Calculated properties

Calculations on a S substitutional on I in a sheet of CdI₂ (doped with 7.14% sulfur, biaxially strained in-plane by +1%) with LDA yield an ionization energy of 6.50 eV. Calculations on Al₄As₃Sb(112̄0) [R3m] (6.2 Å thick film) with GGA-PBE yield an electron affinity of 4.98 eV. Calculations on a freestanding sheet of tetradymite-type Sb₂SeTe₂ [R3̄m] (1-layer) with PET-MAD-S 1.6+D3(BJ) (machine-learned potential) yield a cleavage energy of 0.35 J/m2. With revPBE, we obtain for ScAlN₂(112̄0) [P3m1] (10.0 Å thick film) a calculated smallest direct gap of 2.277 eV. Calculations on a freestanding sheet of WMoS₄ [Pmma] (2L) with HSE06@PBE yield a calculated band gap of 1.78 eV. Measurements on WMoS4 (alloy, P63/mmc) find a band gap of 2.2 eV (1 layer, 300 K, scanning tunnelling spectroscopy). With GFN1-xTB (tight binding), we obtain for InN [F-43m] a bulk modulus of 78 GPa. When InN (wurtzite, P63mc) is measured, the bulk modulus is 144 GPa (X-ray diffraction). Calculations on CaMg₂Bi₂(0001) [P3̄m1] (22.8 Å thick film) with MACE-MPA-0 (machine-learned potential) yield a surface energy of 0.45 J/m2. Calculations on a B substitutional on Si in β-Si₃N₄ (on 1 of 12 sublattice sites) with SevenNet-0 (machine-learned potential) yield a substitution energy of 2.27 eV. Calculations on NbWAl₆ [P4/mmm] with GGA-PBEsol yield a lattice constant a of 3.815 Å and a lattice constant c of 8.390 Å. With GGA-PBEsol, we obtain for a neutral Se antisite on the Hf site in HfSiSe [Pmmn] ((100) biaxial strain ε = -1%, 24-atom cell, relative to the pure elements) a defect formation energy of 4.19 eV. Calculations on TiSnO₄ [I4̄m2] with LDA yield a shear modulus (Hill average) of 48.14 GPa, a Young's modulus (Hill average) of 132.9 GPa, a Poisson's ratio (Hill average) of 0.381, a longitudinal speed of sound in a polycrystal of 6.930 km/s, a transverse speed of sound in a polycrystal of 3.042 km/s and an elastic Debye temperature of 443.4 K. With GGA-PBEsol, we obtain for a sheet of TiCrBr5Cl a largest spin moment on one atom of 2.846 μB. Calculations on CdHfO₃(112̄0) [R3c] (11.0 Å thick film) with r2SCANh yield a calculated smallest direct gap of 3.627 eV. Calculations on Ge3Si3N8 [Imm2] with GGA-PBEsol yield a mean electron mass of 0.38 m_e. With PET-MAD-S 1.6 (machine-learned potential), we obtain for GaAlS₃ [R3̄] an energy of formation of -0.94 eV/atom. Calculations on the (11-20) surface of TaVC2 [R-3m] (4.6 Å film) with GGA-PBE yield a density of states within about 0.2 eV of the Fermi level of 0.615 states/eV per atom. With GGA-PBE, we obtain for Ta substituting for Nb in HfNbS4 [P-3m1] (1 in 4) (remark: doubtful: it includes the strain energy of another functional's geometry) a substitution energy of -0.13 eV. Calculations on the (11-20) surface of LaY3O6 [P3m1] (5.6 Å film) with GGA-PBEsol yield an electron affinity of 1.37 eV. Calculations on La₈SnPb₅ [I4̄] with MACE-MPA-0 (machine-learned potential) yield a bulk modulus of 34 GPa. Calculations on LaTaN₂O(110) [Fmmm] (11.2 Å thick film) with HSEsol yield a calculated band gap of 2.11 eV. In the lab, bulk LaTaN2O (perovskite) shows an optical gap of 2.0 eV (powder, from absorption onset wavelength, diffuse reflectance). Calculations on Sn₃GeI₈ [R3̄m] with rVV10 yield an energy of formation of -0.84 eV/atom. With GGA-PBEsol, we obtain for CoAg [P6̄m2] a bulk modulus of 156 GPa. Calculations on the (10-10) surface of wurtzite GaN [P63mc] (5.6 Å film) with HSE06@PBE yield a calculated band gap of 2.95 eV. When bulk GaN (P63mc) is measured, the band gap is 3.36 eV (300 K, direct). Calculations on GeSc₂SeTe₃ [Imm2] with GGA-PBEsol (remark: doubtful: the gap is so narrow that the bands may be crossed or inverted) yield a calculated smallest direct gap of 0.158 eV.